r²SCAN+U predicts that MoVRbCl6 (P3m1, trigonal) has a theoretical least direct gap of 2.69 eV. r²SCAN+rVV10 gives CClTh (P-3m1, No. 164) a volume of 22.1 Å³/atom. GGA-PBE predicts that C11b Al$_2$Fe has a formation energy of -0.35 eV/atom. Experimentally, Al2Fe (P-1) has a formation enthalpy of -81.46 kJ/mol (298 K). r²SCAN predicts that BeCo$_2$Ta (Fm-3m, No. 225) has a density of 10.83 g/cm³, an energy above competing phases of 7 meV/atom, a cohesive energy of 5.53 eV/atom and a states at Fermi level of 0.24 per eV per atom. GGA-PBE predicts that CeNi11Sb (Imm2) has a formation energy of -0.15 eV/atom. r²SCAN+rVV10 predicts that O$_2$P (Cmc2$_1$, No. 36) has a volume of 12.8 Å³/atom. r²SCAN+rVV10 gives ordered Rb$_{0.2}$Li$_{0.8}$Br (I-4, No. 82) a formation energy of -1.73 eV/atom. HSE predicts that As$_2$LuO$_6$Rb$_3$ (P-3m1, No. 164) has a volume of 18.6 Å³/atom. GGA-PBE gives O$_5$P$_2$ (I2$_1$3, No. 199) a net magnetic moment of 0.00 μB/atom. GGA-PBE gives AgAuF$_7$ (Imma, No. 74) a density of 4.37 g/cm³, an energy above competing phases of 5 meV/atom and a cohesive energy of 2.53 eV/atom. r²SCAN+rVV10 predicts that Se$_2$TlY (P6$_3$/mmc, No. 194) has a formation energy of -1.61 eV/atom. r²SCAN+rVV10 predicts that AgLaO$_2$ (R-3m, No. 166) has a formation energy of -2.37 eV/atom. r²SCAN gives Tl2Sr2CoO7 (P-421m) a largest atomic moment of 2.94 μB, a magnetisation of 0.00 T and a lead of parallel spins over the best other order of -26.8 meV per magnetic atom. r²SCAN gives CaFeGe (P4/nmm) a formation energy of -0.41 eV/atom. r²SCAN gives YCuGe (P63/mmc) a formation energy of -0.74 eV/atom. r²SCAN gives η-Ni$_3$Ti (P6$_3$/mmc, No. 194) a net magnetic moment of 0.00 μB/atom. GGA-PBE predicts that Be$_5$N$_2$O$_2$ (P6$_3$/mmc, No. 194) has a volume of 7.0 Å³/atom. r²SCAN predicts that As$_2$Cd$_3$O$_8$ (R-3m, No. 166) has a shear modulus of 39 GPa and a Young's modulus of 105 GPa. a learned potential, which relaxed it where DFT didn't gives Li2VPO4F2 (P21) a volume, as a learned potential alone relaxes it of 10.56 Å³ per atom, a formation energy, as a learned potential alone relaxes it of -2.751 eV per atom and an energy above rivals, as a learned potential alone relaxes it of 110 meV per atom. r²SCAN gives NiCoMn2Te4 (P1) a theoretical band gap of 0.20 eV. r²SCAN predicts that YIn (Cmcm) has a volume of 28.3 Å³/atom. Measurements on YIn (Pm-3m) find a volume of 27.65 Å³/atom (diffraction). r²SCAN gives Ca$_2$LuN$_2$ (P6$_3$/mmc, No. 194) a volume of 19.2 Å³/atom. r²SCAN predicts that Pb2EuSbO6 (R-3) has a formation energy of -1.87 eV/atom. GGA-PBE predicts that KAuSe2 (P4/mbm) has a volume of 29.3 Å³/atom. In experiments on it, the volume is 27.16 Å³/atom (diffraction). r²SCAN predicts that F$_3$O$_3$PTe (Cc, No. 9) has a formation energy of -2.14 eV/atom. r²SCAN gives AsLi$_2$Ni (P4/nmm, No. 129) a net magnetic moment of 0.00 μB/atom. r²SCAN+rVV10 predicts that Hg$_2$P$_2$Se$_6$ (R-3, No. 148) has a volume of 25.5 Å³/atom. In the lab, Hg2P2Se6 (C2/c) shows a volume of 25.06 Å³/atom (diffraction). r²SCAN+rVV10 predicts that As$_3$Cd$_4$Cs (P4/mmm, No. 123) has a volume of 27.3 Å³/atom. Experiment gives it a volume of 27.29 Å³/atom (200 K, diffraction). HSEsol predicts that vacancy-ordered double perovskite Rb2PdCl6 (Fm-3m) has a volume of 26.8 Å³/atom. As measured, Rb2PdCl6 (Fm-3m) has a volume of 27.69 Å³/atom (diffraction). r²SCAN+rVV10 predicts that S$_8$Ta (P1, No. 1) has a density of 3.21 g/cm³, an energy above competing phases of 72 meV/atom and a cohesive energy of 4.02 eV/atom. r²SCAN gives Nd2CuZn (Fm-3m) a density of 7.26 g/cm³, an energy above competing phases of 41 meV/atom and a states at Fermi level of 1.04 per eV per atom. r²SCAN+rVV10 gives MnHf2Te2 (I4/mmm) a net magnetic moment of 0.00 μB/atom.